crystal & symmetry & case & theory & remark & result & measured \\
\hline
Ba4NiPt3Si4 & R3, #146 & - & r²SCAN & - & density 7.45 g/cm³; energy above competing phases 10 meV/atom; cohesive energy 4.98 eV/atom; states at Fermi level 0.22 per eV per atom & - \\
TaRe2 & I4/mmm, #139 & (110) surface & r²SCAN & - & work function 4.8 eV & - \\
NaCo3GeO8 & R-3m & - & r²SCAN & - & mean surface energy of the equilibrium shape 0.64 J/m²; share of the equilibrium shape on its main form of face 52 %; flatness of the equilibrium shape 3.29; elongation of the equilibrium shape 1; sphericity of the equilibrium shape 0.74; formation energy of a 5 nm particle -1.362 eV per atom & - \\
K4Mo14N21 & R3, #146 & - & r²SCAN & - & shear modulus 59 GPa; Young's modulus 155 GPa & - \\
HfTi2Au6 & Immm & - & r²SCAN & - & shear modulus 53 GPa; Young's modulus 144 GPa & - \\
tetragonal strontium titanate & - & - & HSEsol & - & volume 12 Å³/atom & volume = 11.84 Å³/atom (diffraction) \\
Hg9Cd9Zn2Te4S16 & P-4, #81 & - & r²SCAN+rVV10 & - & Debye mean of the sound speeds 1.76 km/s; highest sound speed in any direction 3.78 km/s; lowest sound speed in any direction 1.16 km/s; acoustic impedance of a polycrystal 22.4 MRayl; least lattice thermal conductivity at 300 K by Cahill's model 0.41 W/(m K) & - \\
Hf4TaN4H & I4/m, #87 & - & PBEsol & - & density 14.26 g/cm³; energy above competing phases 53 meV/atom; states at Fermi level 0.21 per eV per atom & - \\
NaMnW2O8 & P-1, #2 & - & r²SCAN & - & bulk modulus 94 GPa & - \\
CdZnGa3As3Se2 & C2, #5 & - & r²SCAN+rVV10 & - & energy of formation -0.5 eV/atom & - \\
CsCoGeO4 & Pna21, #33 & - & r²SCAN+U & the crystal is unstable & energy to give off O2 -0.22 eV per molecule & - \\
Ni3Pd & P63/mmc, #194 & - & r²SCAN & - & largest atomic moment 0.85 μB; magnetisation 0.64 T; size of the spin polarisation at Fermi level 80 %; lead of parallel spins over the best other order 35 meV per magnetic atom & Ni0.75Pd0.25 (alloy, Fm-3m): saturation moment per atom = 0.59 μB \\
beryllium silicon nitride & Pmc21, #26 & - & a calculation of effective masses (r²SCAN on HSE06's structure, without spin-orbit coupling) & - & holes' distance to the next band at their edge 0.08 eV & - \\
Ba4Bi2S7 & R-3m, #166 & neutral V_Bi defect & r²SCAN+rVV10 & - & change of the net moment by a vacancy 0.00 μB & - \\
Cr4AlB5 & Cmcm, #63 & - & r²SCAN & - & energy of formation -0.4 eV/atom & - \\
IrSbS3 & Pnma, #62 & - & r²SCAN+rVV10 & - & net moment 0.0 μB/atom & - \\
MgW2N4 & Pnnm, #58 & - & r²SCAN & - & volume 11 Å³/atom & - \\
LiLa2CuO2Te2 & P-4m2, #115 & - & HSE06 & - & computed band gap 2.7 eV & - \\
Li6MgTe4 & Fd-3m, #227 & - & r²SCAN+rVV10 & - & density 3.42 g/cm³; cohesive energy 3.01 eV/atom & - \\
BeZnAl2As2Te2 & P-421m & - & r²SCAN & - & density 4.58 g/cm³; energy above competing phases 40 meV/atom; cohesive energy 3.37 eV/atom & - \\
sodium cuprate(III) & Pmmn, #59 & (010) surface & r²SCAN+U+rVV10 & - & ionization energy 5.9 eV & - \\
Mg3Mo7O24 & R3, #146 & - & r²SCAN+U & - & net moment 0.0 μB/atom & - \\
MgZrS2 & P63/mmc, #194 & - & r²SCAN, under hydrostatic pressure & - & bulk modulus under hydrostatic pressure 108 GPa & - \\
PKU-5 (Al4B6O15) & - & - & r²SCAN's bands and phonons, by Fröhlich's formula & - & Fröhlich coupling α of the more strongly coupled carrier, with r2SCAN's phonons 5.3 & - \\
MgHfSi2Te6 & R3, #146 & - & G0W0 with spin-orbit coupling & - & computed band gap 1.8 eV & - \\
Tc3P & C2/m & (100) surface, slab: large & r²SCAN & - & adsorption energy of N by r2SCAN -1.25 eV; adsorption energy of O by r2SCAN -0.90 eV; adsorption energy of N less that of O by r2SCAN -0.35 eV & - \\
Pt8Sn & I4/mmm & - & r²SCAN & - & shear modulus 57 GPa; Young's modulus 160 GPa & - \\
Pb3P4O13 & P1, #1 & - & r²SCAN & - & volume 14 Å³/atom & Pb3P4O13 (P-1): volume = 13.81 Å³/atom (diffraction) \\
Ra5Sb4Te3 & P-3m1 & - & r²SCAN+rVV10 & - & shear modulus 12 GPa; Young's modulus 32 GPa & - \\
Ag3TaTe4 & I-42m, #121 & - & r²SCAN & - & energy of formation -0.1 eV/atom & - \\
Ge2Si & P42/ncm, #138 & - & r²SCAN & - & energy of formation 0.0 eV/atom & - \\
KBa3SiS3 & Pban, #50 & - & r²SCAN & - & bulk modulus 34 GPa & - \\